Computed values

Formula & Symmetry & Theory & V/N [Å^3/atom] & experiment \\
\hline
AlYF6 & Fm-3m, cubic & PBE0 & 16 & - \\
tetragonal Bi2Pd & - & r2SCAN+rVV10 & 25 & volume 24.46 Å³/atom (diffraction) \\
W3Ti4Hf & R-3m, rhombohedral & r²SCAN & 17 & - \\
TiPt7BeSi & I4mm & r²SCAN & 15 & - \\
Ca3Cu2Zn2P4 & P-3m1 & r²SCAN & 19 & volume 18.71 Å³/atom (diffraction) \\
YTe2 & P4/nmm, tetragonal & r2SCAN+rVV10 & 29 & - \\
CuSi2N3 & Cmc21, orthorhombic & r²SCAN & 10 & - \\
Mo2Hg2O7 & P-1, triclinic & PBEsol & 18 & - \\